Simulation summary

| crystal | symmetry | case | theory | atomic volume [Å^3/atom] | expt. |
|---|---|---|---|---|---|
| TiW$_2$Pt | Ama2, no. 40 | - | r2SCAN+SOC | 16 | - |
| InGa4AlN6 | P3m1 | - | PET-OMAD-S (machine-learned potential) | 12 | - |
| SrSnO3 | Cmcm | +1.6% uniaxial strain along [100] | r2SCAN | 13 | unstrained SrSnO3 (Pnma): volume = 13.13 Å³/atom (diffraction) |
| TiTaNb$_2$Mo$_4$ | R-3m, no. 166 | - | r2SCAN | 16 | - |
| Be$_2$CdZnO$_4$ | P3m1, no. 156 | - | r2SCAN+D3(BJ)-ATM | 10 | - |
| Cr3Si-type Ta$_3$Pt | - | - | EAM (force field) | 18 | - |
| HgBe$_4$S$_2$Te$_3$ | R3m, no. 160 | - | PBEsol | 21 | - |
| In2BP3 | Imm2 | - | HSE06 | 20 | - |